compound, space group, theory, result, lab value
EuAuCl, Pnma, DFT-PBE, maximum local moment m_max 6.75 μB; volume magnetization μ0M 1.04 T; E(lowest non-FM order) − E(FM) 6 meV per magnetic atom, -
Mn3SiN4, I-42m, "r2SCAN, by a search for non-collinear orders", total magnetization from a noncollinear calculation 3.00 μB per formula unit, -
B14Se5, C2, DFT-HSE06, calculated electronic band gap 2.61 eV, -
SbI3Cl6, Pmmn, HSEsol, net spin moment 0.00 μ_B/atom, -
NaInTe2, R-3m, r2SCAN+rVV10, theoretical density 5.49 g/cc; formation energy with respect to competing phases 33 meV atom⁻¹; atomisation energy per atom 2.89 eV/atom, -
TiSi3O8, P3221, DFT-HSE06, calculated direct band gap 6.34 eV; theoretical density 2.44 g/cc; formation energy with respect to competing phases 32 meV atom⁻¹, -
Zr2Pt3Si, R-3m, DFT-r2SCAN, net spin moment 0.19 μ_B/atom, -
SrTh2GeSe3, Cc, DFT-HSE06, calculated electronic band gap 0.77 eV, -
Zr3Ag, Pm-3n, DFT-r2SCAN, atomic volume 21.3 Å3/atom, Zr3Ag (P4/mmm): volume 20.78 Å³/atom (diffraction)
Cs2HfAl2As4, P42/mcm, r2SCAN+rVV10, ΔHf -0.76 eV/atom, -
Ba4As2O, I4mm, r2SCAN+rVV10, atomic volume 32.5 Å3/atom, -
Mo3SeI4, C2/m, DFT-r2SCAN, atomic volume 36.5 Å3/atom, -
Li3La3Sb4, I-43d, HSE06 with spin-orbit coupling, "Eg,dir − Eg (HSE06+SOC) 0.02 eV; decrease in the HSE06 bandgap on including SOC 0.18 eV", -
TlUO3, Pm-3m, DFT-r2SCAN, calculated direct band gap 1.57 eV, -
Na2Cr2O7, C2/m, DFT-r2SCAN, shear modulus 16.8 GPa; modulus of elasticity in tension 43 GPa, -
CaHgIn, Pnma, DFT-r2SCAN, ΔHf -0.56 eV/atom, -
CaBeSiO4, Cc, DFT-HSE06, calculated direct band gap 7.09 eV, -
PdVO4, I41md, r2SCAN+rVV10, ΔHf -1.62 eV/atom, -
MnF3, R3, r2SCAN+U, maximum local moment m_max 4.16 μB; volume magnetization μ0M 0.00 T; E(lowest non-FM order) − E(FM) -7 meV per magnetic atom, "MnF3 (monoclinic, C2/c): ordered moment 4 μB (for Mn, neutron diffraction)"
NaSbTeSe, P212121, r2SCAN+rVV10, calculated electronic band gap 0.64 eV, -
HfNbSCl7, P-1, r2SCAN+rVV10, atomic volume 26.0 Å3/atom, -
BaSrF4, P-6, DFT-r2SCAN, net spin moment 0.00 μ_B/atom, -
Ta6Fe7 mu phase, -, DFT-r2SCAN, atomic volume 14.3 Å3/atom, -
Cu2O(AsO4), C2/m, DFT-r2SCAN, maximum local moment m_max 0.74 μB; volume magnetization μ0M 0.00 T; E(lowest non-FM order) − E(FM) -7.1 meV per magnetic atom, -